Simulation summary

compound & space group & case & functional & remark & result & observed \\
\hline
CuO (copper(II) oxide) & P4$_{2}$/mmc, No. 131 & +0.5% biaxial strain in the (001) plane & DFT (LDA) & - & volume 10 Å³ per atom & unstrained CuO (C2/c): volume = 10.11 Å³/atom (diffraction) \\
VHfS$_{2}$Se$_{2}$ & - & 2D form & DFT-PBE & - & density of states within about 0.2 eV of the Fermi energy 0.452 states/eV per atom; electron spin polarization in an energy window around E$_{F}$ 80.73 %; largest atomic spin magnetic moment 1.265 μ_B & - \\
A-type lanthanum(III) oxide & - & - & DFT (r2SCAN) & - & bulk modulus B$_{0}$ 122 GPa & bulk modulus = 102 GPa (powder, high-pressure X-ray diffraction) \\
Zr$_{4}$Se$_{5}$S$_{3}$ & Cm, No. 8 & - & GFN1-xTB (tight binding) & - & computed band gap 0.0 eV & - \\
zinc-blende ZnS & F-43m & +2% biaxial strain in the (111) plane & DFT-PBE & - & static relative permittivity 10 & unstrained ZnS (F-43m): static permittivity = 8 (polycrystal, hot-pressed, at 8.5-12 GHz) \\
DyGdNi$_{2}$B$_{8}$ & I4/mmm, No. 139 & - & PBE+U & - & enthalpy of formation -0.6 eV atom⁻¹ & - \\
antiperovskite MgCo$_{3}$C & - & - & DFT-PBE & - & total magnetic moment per atom 0.2 μB/atom & - \\
WMoS$_{4}$ & P$\bar{6}$m2, No. 187 & -1% biaxial strain in the (0001) plane & GFN1-xTB (tight binding) & doubtful: it relaxed to a cell whose proportions differ from the given one's by over 8% & volume 17 Å³ per atom & - \\
K$_{4}$Ni$_{7}$Si$_{2}$ & R$\bar{3}$m, No. 166 & - & DFT-PBE & - & largest atomic spin magnetic moment 0.150 μ_B & - \\
GeSi3C6 & R3m & at 4 GPa & rev-vdW-DF2 & - & a-axis lattice constant 2.796 Å; cell length c 43.50 Å; ρ 3.873 g/cm³; avg. NN distance r$_{NN}$ 1.736 Å; shortest Si–neighbor distance in the first coordination shell 1.807 Å; maximum first-shell Si–neighbour separation r$_{max}$ 2.369 Å & - \\
Hg$_{6}$S$_{3}$Se$_{2}$Te & P3m1, No. 156 & - & Stillinger-Weber (force field) & - & c$_{44}$ 17.96 GPa & - \\
Li$_{2}$Ag & P6/mmm, No. 191 & - & DFT-PBE & - & c$_{13}$ 14.56 GPa; c$_{33}$ 103.8 GPa; c$_{44}$ 7.54 GPa; VRH Poisson's ratio 0.324; isotropic aggregate V$_{P}$ 3.524 km/s; shear sound speed (polycrystalline) 1.797 km/s & - \\
ZrS$_{2}$ (zirconium(IV) sulfide) & Pa$\bar{3}$, No. 205 & - & DFT-PBEsol & doubtful: it includes the strain energy of another functional's geometry & energy relative to the Fm$\bar{3}$m phase 18.60 meV atom⁻¹ & - \\
Hf2CSi & Pmmn & at 3 GPa & DFT (r2SCAN) & - & density of states within about 0.2 eV of the Fermi energy 0.211 states/eV per atom & - \\
NbSiC$_{2}$ & P3m1, No. 156 & - & SCAN & - & density of states within about 0.2 eV of the Fermi energy 0.204 states/eV per atom & - \\
CdHgTe2 & P3m1 & - & PET-MAD-S 1.6 (machine-learned potential) & - & enthalpy of formation -0.4 eV atom⁻¹ & - \\